Calculations on AuInP2S6 (space group P-31c) with r²SCAN+rVV10 yield a D_calc of 4.40 g/cc and an atomisation energy per atom of 3.53 eV/atom.
With r²SCAN+rVV10, we obtain for α-O₂Se a modulus of rigidity (G) of 15 GPa and an elastic modulus (E) of 38 GPa.
With r²SCAN+U, we obtain for Fe₃O₈Zn₃ (space group R3̄m, No. 166) a volume of 10.6 Å3/atom.
With GGA-PBE, we obtain for Mn(TeO3)2 (space group P21/c) a volume of 15.4 Å3/atom.
With r²SCAN+rVV10, we obtain for LuO₆Pb₂Sb (space group C2, No. 5) a calculated electronic band gap of 3.07 eV.
With r²SCAN, we obtain for Au₂BaSe₂ (space group C2/m, No. 12) a D_calc of 8.19 g/cc, an energy above the lowest-energy combination of other phases of 41 meV/atom and an atomisation energy per atom of 3.76 eV/atom.
Calculations on Ni₂SSe (space group P6̄m2, No. 187) with r²SCAN linear response, Monte Carlo yield a Néel temperature from linear-response theory of 625 K.
With r²SCAN, we obtain for Cl₄Li₄MnO (space group Cm, No. 8) a formation energy of -2.00 eV/atom.
With r²SCAN, we obtain for Li₂MgPb (space group Fm3̄m, No. 225) a volume of 19.4 Å3/atom. When it is measured, the volume is 19.49 Å³/atom (diffraction).
Calculations on MgAl2Se4 (space group Fd-3m) with r²SCAN yield a calculated electronic band gap of 2.20 eV.
With PBEsol+DMFT at 600 K, we obtain for BCr₃O₆ (space group Pnma, No. 62) a proportion of states on the magnetic ions at that gap's poorer edge of 74 %.
With GGA-PBE, we obtain for MoSnV₂Zr₂ (space group Cmcm, No. 63) a magnetic moment of 0.00 μB per atom.
With r²SCAN, we obtain for Bi₂KLi₂Y (space group P3̄m1, No. 164) a bulk modulus K of 25 GPa.
Calculations on CaF₆GaRb (space group F4̄3m, No. 216) with GGA-PBE yield a formation energy of -3.11 eV/atom.
Calculations on NaSe₄SiY (space group P2₁, No. 4) (start: r²SCAN) with G0W0 from r²SCAN yield a lowest direct Eg^QP (G0W0 from r2SCAN) of 3.78 eV and a difference between the direct and fundamental band gaps (G0W0 from r2SCAN) of 0.02 eV.
With HSE, we obtain for AuCl₆Rb₂Rh (space group Fm3̄m, No. 225) a calculated electronic band gap of 1.03 eV.